We ran DFT (r2SCAN) on Al₃Ga₂ZnTa₂ (P4̄m2) and found that its shear modulus is 105 GPa and its Young's modulus is 252 GPa.
When Th₂GeTe₂ (R3̄m) is calculated with r²SCAN+rVV10, the magnetic moment is 0.00 Bohr magnetons per atom.
We ran DFT (r2SCAN) on Al₃Ni₂Gd (P6/mmm) and found that its magnetic moment is 0.00 Bohr magnetons per atom.
We ran PET-MAD, harmonic, on a structure that the potential relaxed and DFT didn't on Cu₃La₃As₄ (R3̄m) and found that its lowest Γ-point optical phonon frequency from a machine-learned potential (negative if imaginary) is 28 cm⁻¹, its highest Γ-point phonon frequency without LO-TO splitting (machine-learning potential) is 180 cm⁻¹, its lowest phonon frequency at cell-doubling wavevectors from a machine-learning potential (negative if imaginary) is -41 cm⁻¹, its wavenumber of the largest imaginary mode from a machine-learned force field (written as negative, 0 if absent) is -41 cm⁻¹ and its MLIP maximum phonon frequency is 180 cm⁻¹.
We ran DFT (r2SCAN) on SnMgSr (Pnma) and found that its magnetic moment is 0.00 Bohr magnetons per atom.
When BiLiCs₂F₆ (Fm3̄m) is calculated with r²SCAN+rVV10, the V/N is 17.2 A^3/atom.
We ran DFT (r2SCAN) on Cu₂KO₃ (I4₁/amd) and found that its V/N is 13.7 A^3/atom.
We ran r²SCAN+rVV10 on Rb₂CuCl₄ (rubidium tetrachlorocuprate) (I4/mmm) and found that its V/N is 26.9 A^3/atom. As measured, Rb2CuCl4 (Cmce) has a volume of 28.70 Å³/atom (diffraction).